Simulation summary

Calculations on HfMnGe (#189) with r2SCAN meta-GGA yield a calculated band gap of 0.00 eV.
With GGA-PBEsol, we obtain for β-NaFeO2-type LiInSe₂ (biaxial ε∥ = -2%, (010) plane) a static dielectric constant of 8.8. In the lab, unstrained LiInSe2 (orthorhombic, Pna21) shows a static permittivity of 8.5.
Calculations on SnSeTe (P63mc) (at 1 GPa) with DFT-LDA yield a volume of 26.2 Å³ per atom.
With GGA-PBEsol, we obtain for BaSrZr2O6 (Amm2) a volume of 14.4 Å³ per atom.
Calculations on TiSi₂O₆ (#21) with HSEsol yield a calculated band gap of 5.79 eV.
Calculations on L11 CoPt (R-3m) (spins alternating (11-20) planes) with GGA-PBE yield a density of states within about 0.4 eV of the Fermi level of 1.825 states/eV per atom and a largest spin moment on one atom of 1.513 μB. Experiment gives CoPt (CuAuI type, P4/mmm) an ordered moment of 1.6 μB (for Co, ordered).
With GGA-PBEsol, we obtain for In₂Ga₂AsSb₃ (#25) a volume of 30.0 Å³ per atom.
With r2SCAN meta-GGA, we obtain for HfSi₅N₈ (#82) (remark: doubtful: it includes the strain energy of another functional's geometry) a formation energy of -1.15 eV per atom.
Calculations on NaTl-type LiZn (#227) with GGA-PBE yield a formation energy of -0.21 eV per atom.
Calculations on K₄HgAs₂ (#166) with GGA-PBEsol (remark: without LO-TO splitting) yield a highest zone-center phonon frequency of 229 cm⁻¹.
Calculations on Mg₃P₂ (#164) with HSE06 hybrid DFT yield a calculated band gap of 1.82 eV. In the lab, Mg3P2 (Ia-3) shows a band gap of 1.6 eV (approximate value).
Calculations on CrB-type YSi (Cmcm) (-1.2% biaxial strain in the (100) plane) with GGA-PBE yield a lattice constant a of 4.314 Å, a lattice constant b of 10.43 Å, a lattice constant c of 3.791 Å, a density of 4.555 g/cm³, a mean distance to the nearest neighbour of 2.713 Å and a shortest distance from Si to its first shell of neighbours of 2.478 Å. Experiment gives YSi (orthorhombic Cmcm) a = 4.26, b = 10.53, c = 3.83 Å (300 K, powder XRD, on the paper's own axes). Experiment gives unstrained YSi (Cmcm) a density of 4.53 g/cm³ (X-ray).
With GGA-PBEsol, we obtain for Fe4O3F5 (Cmcm) (remark: not the ground state) a formation energy of -1.64 eV per atom.
With GGA-PBE, we obtain for TiSnPt2S8 (C2/m) (+2.4% biaxial strain in the (001) plane) a mean electron effective mass of 0.43 electron masses.
With SevenNet-0+D3(BJ) (machine-learned potential), we obtain for baddeleyite-type TiO₂ (#14) (pressurized to 6 GPa) an enthalpy relative to the fluorite structure of -119.0 meV/atom.
With r2SCAN meta-GGA, we obtain for A15 Nb₃Si (#223) (pressurized to 2 GPa) a volume of 16.4 Å³ per atom. Experiment gives Nb3Si (Pm-3m) at ambient pressure a volume of 18.79 Å³/atom (diffraction).
With vdW-DF-C09, we obtain for HfVTi₂O₈ (#65) (uniaxially strained by +0.8% along [100]) a net magnetic moment of 0.08 μB per atom.
Calculations on D03 Fe₃Ga with r2SCAN meta-GGA yield a net magnetic moment of 1.85 μB per atom.
With r2SCAN meta-GGA, we obtain for ZrTa₂C₃ (#164) (biaxial ε∥ = +1.2%, (0001) plane) a lattice constant a of 3.251 Å, a lattice constant c of 15.62 Å, a density of 11.36 g/cm³, a mean distance to the nearest neighbour of 2.272 Å, a shortest distance from Zr to its first shell of neighbours of 2.323 Å and a longest distance from Zr to its first shell of neighbours of 2.346 Å.
Calculations on Mn2VP2O9 (I4cm) with PBE+U yield a formation energy of -2.56 eV per atom.
With GGA-PBEsol, we obtain for Pt₂In₃Ga (#115) a density of states within about 0.2 eV of the Fermi level of 0.411 states/eV per atom.
With r2SCAN meta-GGA, we obtain for FePtNi6 (P4/mmm) a net magnetic moment of 0.99 μB per atom.
With DFT-LDA, we obtain for ScGaAlN₃ (#107) (-3% equibiaxial strain in (001), other strain components zero) a hole mass (harmonic mean over directions) of 0.254 m_e, an energy relative to the unstrained cell of 31.43 meV/atom and a mean in-plane stress, positive in tension of -19.21 GPa.
With GFN1-xTB (tight binding), we obtain for WTiS₂Se₂ (#187) a lowest optical phonon at the zone centre (negative if imaginary) of 16.25 cm⁻¹.
With rev-vdW-DF2, we obtain for PbInNH2 (P-6m2) (remark: doubtful) a density of states within about 0.2 eV of the Fermi level of 0.126 states/eV per atom.
With GGA-PBE, we obtain for Sn₆SSe₂Te₃ (#12) a volume of 29.6 Å³ per atom.
Calculations on BN (#187) (+3% equibiaxial strain in (0001), other strain components zero) with rev-vdW-DF2 yield a lowest optical phonon at the zone centre (negative if imaginary) of 58.90 cm⁻¹.
Calculations on PtCo6CuAl8 (Pmmm) with SevenNet-l3i5 (machine-learned potential) yield a volume of 12.2 Å³ per atom.
Calculations on Li₂La₂SnSi₂ (#36) with GGA-PBEsol yield a volume of 22.0 Å³ per atom.
Calculations on Rb₂Pd₃Se₄ (#70) with GGA-PBE yield a hole mass (harmonic mean over directions) of 1.750 m_e.
Calculations on Hg2AsI (R3m) (+0.8% biaxial strain in the (0001) plane) with GGA-PBE yield a volume of 37.3 Å³ per atom.
With GGA-PBE, we obtain for willemite-II Si3N4 (I-43d) (+3% biaxial strain in the (001) plane, other dimensions held) a lowest optical phonon at the zone centre (negative if imaginary) of 273.5 cm⁻¹ and a mean electronic relative permittivity of 4.839. In experiments on unstrained Si3N4 (phase not stated), the electronic permittivity is 4.